Simulation summary

Within PET-OMAD-S (machine-learned potential), Sn3GeSi2N8 (Pm) ((001) biaxial strain, ε = -1.5%) is found to have a mean atomic volume of 13.4 A^3/atom.
CdSnO3 (C2/m) (-2.4% uniaxial strain along [010]) was studied in GGA-PBE, where its mean atomic volume equals 14.3 A^3/atom.
When unstrained CaF2 (Fm-3m) is measured, the volume is 13.59 Å³/atom (diffraction). fluorite CaF2 (+3% uniaxial deformation along [001]) was studied in PET-OMat-S (machine-learned potential), where its mean atomic volume equals 14.2 A^3/atom.
Within GGA-PBEsol, YSc2In3N6 (P3m1) (-1% biaxial strain in the (0001) plane) is found to have a mean atomic volume of 12.2 A^3/atom.
Measurements on AgI (P63mc) find a volume of 34.03 Å³/atom (diffraction). β-AgI (P63mc) was studied in GFN1-xTB (tight binding), where its mean atomic volume equals 36.0 A^3/atom.
Within PET-OMat-S (machine-learned potential), CuPt-ordered InSb0.5As0.5 ((0001) biaxial strain, ε = +2.4%) is found to have a mean atomic volume of 34.3 A^3/atom.
SiGe2C (P-4m2) (+0.5% uniaxial deformation along [100]) was studied in PET-MAD-S 1.6 (machine-learned potential), where its mean atomic volume equals 16.4 A^3/atom.
KYHf2O6 (Amm2) (at 15 GPa) was studied in MACE-MPA-0 (machine-learned potential), where its mean atomic volume equals 12.9 A^3/atom.